## Al2 Ba1 P2 (P63/mmc), point defect As_P, 1-in-12 replacement
PET-OMAD-S (machine-learned potential) results
substitutional energy: 0.13 eV

## Ir1 Si2 Ti1 (P21/m)
WC results
mean density of states in a window of roughly ±0.2 eV centred on E_F: 0.537 states/eV per atom

## BaTeS2 (P-421m)
r2SCAN results
calculated band gap: 1.50 eV

## Ti4Pt4Si3Ge (P-43m)
MACE-MPA-0 (machine-learned potential) results
transverse wave speed c_T in a polycrystalline solid: 2.599 km/s
Debye temperature (elastic): 335.8 K

## Bi8Te3Se3 (C2/m)
PBE results
lattice parameter a: 28.26 Å
unit-cell parameter b: 4.423 Å
unit-cell edge length c: 7.639 Å
volumetric mass density: 8.002 g/cc
mean NN distance: 3.025 Å
lattice parameter β (conventional cell): 95.00 degrees

## Ni2GeSi (Pmn21), (100) surface, 5.1 Å film
PBE results
mean density of states in a window of roughly ±0.2 eV centred on E_F: 0.487 states/eV per atom

## Ge1 Sb1 Ti1 (P4/nmm), (100)-oriented surface, film thickness 7.4 Å
PBEsol results
γ_surf: 1.45 J m⁻²

## Si-XII, (11-20)-oriented surface, film thickness: 16.4 Å, termination: H
r2SCAN results
calculated band gap: 0.49 eV
experimental value: bulk Si (Fd-3m): band gap 1.1 eV (bulk)

## 14H-CdI2 (P3m1), sheet, 2-layer-thick film
PBEsol+D3(BJ) results
calculated band gap: 2.44 eV
experimental value: bulk CdI2 (P63mc): band gap 3.47 eV (an indirect gap, at an unstated temperature, from the absorption edge)

## Ge1 Si1 Ti1 (C2/c), (001)-oriented surface, film thickness 8.6 Å
PBEsol results
mean density of states in a window of roughly ±0.2 eV centred on E_F: 0.861 states/eV per atom

## HfZrS2Te2 (Pm), neutral S vacancy (next to 2 Hf and 1 Zr), 24-atom cell, from the pure elements
rev-vdW-DF2 results
formation energy E_f: 4.12 eV

## C1 Hf3 N2 (P-3m1), (10-10)-oriented surface, film thickness 11.0 Å
LDA results
mean NN distance: 2.144 Å
geometric slab thickness excluding atomic radii: 9.781 Å
separation of the closest pair of atoms: 1.995 Å